crystal & symmetry & system & observed & functional & theoretical band-gap energy [eV] \\
\hline
Li5TaO5 & C2/m & - & - & TPSS & 3.87 \\
TlAu3S2 & C2/m & on the lattice of KAu3S2 & - & HSE06@PBE & 1.56 \\
GaTaO4 & Cmc21 & - & GaTaO4 (P2/c): band gap = 4.61 eV (powder, diffuse reflectance) & GLLB-SC & 4.43 \\
BiSb3Se3Te3 & R3m & +2.4% (001) biaxial strain, out-of-plane dimension fixed & - & r2SCAN+D4 & 0.19 \\
ordered AlAs0.5Sb0.5 & R3m & +2% uniaxial deformation along [11-20], cell otherwise fixed & - & DFT (r2SCAN) & 0.73 \\
ordered Ba0.25Sr0.75Pb & Cm & under biaxial strain of +1% in the (001) plane & - & DFT (PBE) & 0.00 \\
cubic BaTiO3 & Pm-3m & +1.6% biaxial strain in the (001) plane & unstrained BaTiO3 (Pm-3m): band gap = 3.41 eV (thermal gap from high-temperature equilibrium conductivity (above 600 C), conductivity minimum vs PO2) & r2SCANh & 2.86 \\
rhombohedral GeSe & R3m & - & GeSe (Pnma): band gap = 1.0 eV (single crystal, optical absorption) & GW (G0W0 from PBE) & 0.48 \\
YAlGe & Cmcm & - & - & SCAN & 0.00 \\
ordered In0.5Al0.5P & P-4m2 & +1.6% [001] uniaxial strain & In0.5Al0.5P (alloy, F-43m): smallest direct gap = 2.69 eV (film, 5 K) & HSE06@PBE & 2.20 \\
Si2C3 & R3m & - & - & rSCAN & 0.00 \\
HfGeO4 & Cmmm & -1.6% biaxial strain in the (010) plane & - & HSE06@PBE & 3.69 \\
Ca4NSbBr2 & I-4m2 & - & - & optB86b-vdW & 1.37 \\
Au4In7Sb & Amm2 & at 2 GPa & - & LAK & 0.00 \\
Zr2PtNiSn2 & R3m & +3% uniaxial deformation along [1-100], cell otherwise fixed & - & DFT (r2SCAN) & 0.69 \\
ordered Hf0.5Zr0.5GeO4 & I-4 & -4.5% (001) biaxial strain, out-of-plane dimension fixed & - & HSE06@PBE & 6.52 \\
sphalerite-type CdSe & - & - & band gap = 1.67 eV (zincblende) & GW (G0W0 from PBE) & 1.12 \\
SbGa2AlP4 & P-4m2 & - & - & hybrid DFT (HSE06) & 0.00 \\
hexagonal BN & - & under 3 GPa pressure & BN (h-BN, P63/mmc) at ambient pressure: band gap = 6.1 eV & GW (G0W0 from PBE) & 4.78 \\
CoCrS2Br2 & - & sheet, +1% biaxial strain in its plane & - & revPBE & 0.00 \\
Sn2BiNbO6 & Pmm2 & same cell size and shape as Pb2BiNbO6 & - & r2SCAN+rVV10 & 1.91 \\
ordered BiOCl0.75Br0.25 & Amm2 & - & - & HSE06@PBE & 3.42 \\
BaSr2Ti3O9 & P4/mmm & under biaxial strain of -1.6% in the (001) plane & - & WC & 1.78 \\
V4FeS8 & F-43m & - & - & WC & 0.00 \\